Simulation summary

niggliite (SnPt), +2% uniaxial strain along [11-20] / DFT-PBE / calculated band gap: 0.00 eV [measured: unstrained SnPt (B8_1, P63/mmc): band gap 0 eV (a metal, no gap)]
orthorhombic Ta2O5 (Cmmm), -3.6% biaxial strain in the (001) plane / HSE06@PBE / calculated band gap: 4.00 eV [measured: unstrained Ta2O5 (phase not stated): band gap 3.9 eV]
monoclinic ordered W0.5Mo0.5Te1.25S0.25Se0.5 (Cm), -2.4% biaxial strain in the (100) plane / r2SCAN+rVV10 / calculated band gap: 0.91 eV
SrBi2O6 (P-31m), +3% uniaxial strain along [0001] / DFT-PBE / calculated band gap: 1.38 eV [measured: unstrained SrBi2O6 (P-31m): optical gap 2.0 eV (diffuse reflectance)]
monoclinic Ti5NbC2N2 (C2), +2% biaxial strain in the (001) plane, other dimensions held / DFT-PBEsol / calculated band gap: 0.00 eV
hexagonal WP (P-6m2), -1.5% biaxial strain in the (0001) plane / DFT-PBE / calculated band gap: 0.00 eV [measured: unstrained WP (Pnma): band gap 0 eV (a metal, no gap)]
orthorhombic ordered Sn0.5Si0.25Ge0.25O2 (Pmmm) / DFT-r2SCAN / calculated band gap: 1.85 eV
Mg5ZnS6 (Cmmm) / mBJ / calculated band gap: 2.64 eV
monoclinic OsSbSe (P21/c), +2.4% biaxial strain in the (001) plane / DFT-HSE06 / calculated band gap: 1.70 eV
monoclinic CoCuSr4N4 (C2/m) / DFT-r2SCAN (remark: doubtful: the gap is so narrow that the bands may be crossed or inverted) / calculated band gap: 0.13 eV
monoclinic HfSiO4 (C2), on the lattice of TiSiO4 / DFT-r2SCAN / calculated band gap: 5.34 eV [measured: unstrained HfSiO4 (amorphous): band gap 6.0 eV]
CO2 (P3221), at 5 GPa / HSE06@PBE / calculated band gap: 8.64 eV
ZrSe2, atomically thin sheet / DFT-HSE06 / calculated band gap: 1.01 eV
trigonal Sn2NbS4Se2 (P3m1) / PBE+D3(BJ) / calculated band gap: 0.00 eV
GePb3 (P2/m) / optB88-vdW / calculated band gap: 0.00 eV
tetragonal ordered Sc0.5In0.5N (P4/mmm), -1% uniaxial strain along [001] / HSEsol / calculated band gap: 1.73 eV
monoclinic PbSi2S (Cm), at 1.5 GPa / DFT (LDA) / calculated band gap: 0.00 eV
orthorhombic SnCdCs2Br5Cl (Amm2), at 2 GPa / MS2 / calculated band gap: 0.46 eV
NaAgO (P4/nmm) / DFT-PBEsol / calculated band gap: 0.00 eV
tetragonal ordered Ba0.5Sr0.5TiO3 (P4/mmm) / AM05 / calculated band gap: 1.77 eV [measured: Ba0.5Sr0.5TiO3 (alloy, Pm-3m): optical gap 3.96 eV (film)]
SiSe2 (Ibam) / GW (G0W0@PBE) / calculated band gap: 2.82 eV [measured: SiSe2 (phase not stated): band gap 2.4 eV]
monoclinic Y2GeSiO7 (Cm) / HSE06@PBE / calculated band gap: 6.16 eV
chalcopyrite MgGeP2 / DFT (LDA) / calculated band gap: 1.45 eV [measured: MgGeP2 (sphalerite, F-43m): band gap 2.0 eV]
monoclinic ordered LiTa0.5Nb0.5O3 (C2/c) / HSE06@PBE / calculated band gap: 5.76 eV